First-principles data

Crystal & Space group & Case & observed & Theory & Remark & Result \\
\hline
orthorhombic Sr₂Rh₄ZnSn₃ & C222 & - & - & r2SCAN & - & density of electronic states g(E) within roughly 0.4 eV on either side of the Fermi level 0.445 states/eV per atom \\
tetragonal ordered BaIn₂Ge₀.₅Sn₁.₅ & P4̄m2 & neutral In on the Sn site (5-fold site), 30-atom supercell, referenced to the pure elements & - & rev-vdW-DF2 & doubtful: it includes the strain energy of another functional's geometry & energy of formation -0.10 eV \\
tetragonal BaMnPF & P4/nmm & (100)-oriented surface, t_film = 3.9 Å & - & PBEsol & - & magnetic moment 0.72 μ_B/atom \\
monoclinic Ta₄Nb₄Cr₁₂CoNi₃ & C2/m & - & - & PBEsol & - & crystallographic density Dx 10.28 g/cm^3; average nearest-neighbor distance 2.504 Å; cell length a 9.863 Å; b-axis length 9.413 Å; lattice parameter c 8.156 Å; cell angle beta (conventional cell) 123.5 ° \\
orthorhombic ordered Cd₀.₁₂₅Hg₀.₅Zn₀.₃₇₅Te & Cmm2 & Ga replacing Zn (site 2 of 2), on 1 of 6 sublattice sites & - & HSE06 & - & calculated width of the largest electronic gap close to EF 0.550 eV; calculated energy gap between occupied and unoccupied states 0.000 eV \\
Heusler MnCo₂Si & - & - & saturation moment per atom 1.268 μB (L2_1 full Heusler, 4 K, neutron diffraction) & PBEsol & - & magnetic moment 1.25 μ_B/atom \\
tetragonal Sr₂Cu₃Ga₄Ge & P4̄m2 & Al replacing Ge, on 1 of 4 sublattice sites & - & PBEsol & - & substitutional energy -0.06 eV \\
trigonal Ba₅V₅O₁₄ & P3̄m1 & - & - & LDA & - & density of electronic states g(E) within roughly 0.4 eV on either side of the Fermi level 0.428 states/eV per atom; spin polarization near the Fermi level 30.26 %; largest local spin magnetic moment μ_spin 1.569 Bohr magnetons \\